tetragonal BaAu2GaGe [I-4m2] (-2.25% (110) biaxial strain) was studied in PBEsol+D3(BJ), where its calculated band gap equals 0.00 eV.

CaRhN [P4/mmm] was studied in optB88-vdW, where its elastic constant C13 equals 57.61 GPa, its elastic constant C33 equals 586.7 GPa, its elastic constant C44 equals 32.87 GPa, its directionally averaged bare plasma frequency equals 5.657 eV, its intraband plasma energy for polarisation parallel to the basal plane equals 2.771 eV and its Drude plasma frequency for light polarized along c equals 8.981 eV.

tetragonal CoPt4Ni [P4/mmm] ([100] axis strained uniaxially by +1.5%) was studied in HISS, where its V/N equals 14.3 Å3/atom.

In experiments on SnS (Pnma), the electron mobility is 8.3 cm²/(V s) (polycrystal, n-type, grain-boundary scattering present) and the hole mobility is 7.32 cm²/(V s) (polycrystal, 9e+14 carriers per cm³, 295 K, Hall mobility, van der Pauw Hall effect). Within PBEsol on HSE06 bands + SOC, orthorhombic tin(II) sulfide (SnS) [Cmc21] is found to have a direction-averaged μe at room temperature of 140.4 cm² V⁻¹ s⁻¹ and an orientation-averaged mobility of holes at room temperature of 144.4 cm² V⁻¹ s⁻¹.

Within SevenNet-l3i5 (machine-learned potential), monoclinic Zr4Fe4AlGa [C2/m] is found to have an enthalpy of formation of -0.42 eV atom⁻¹.

Experiment gives WNi4 (I4/m) a volume of 11.67 Å³/atom (diffraction). rhombohedral WNi4 [R-3m] was studied in AM05, where its V/N equals 11.7 Å3/atom.

Within r2SCAN+D3(BJ), rhombohedral BaSr2Lu4O9 [R3] is found to have an ε(0) of 21.4.

Within r²SCAN, cubic Li2CdF6 [Fm-3m] is found to have an enthalpy of formation of -1.76 eV atom⁻¹.

Measurements on SiSe2 (Ibam) at ambient pressure find a volume of 28.25 Å³/atom (diffraction). Within HSE06+D3, SiSe2 [Ibam] (at 8 GPa) is found to have a V/N of 21.5 Å3/atom.

tetragonal CaPtGaAl2 [I4mm] was studied in PET-OMat-S (machine-learned potential), where its frequency of the lowest Γ-point optical mode (negative values denote imaginary frequencies) equals 99.66 cm^-1.

Within PBEsol+D3(BJ), tetragonal In4GeSb2Se [I-42m] is found to have a frequency of the lowest Γ-point optical mode (negative values denote imaginary frequencies) of 34.71 cm^-1.

tetragonal Ba2YO4 [I4/mmm] (constrained to the Ba2InO4 lattice) was studied in r²SCAN, where its calculated band gap equals 0.00 eV.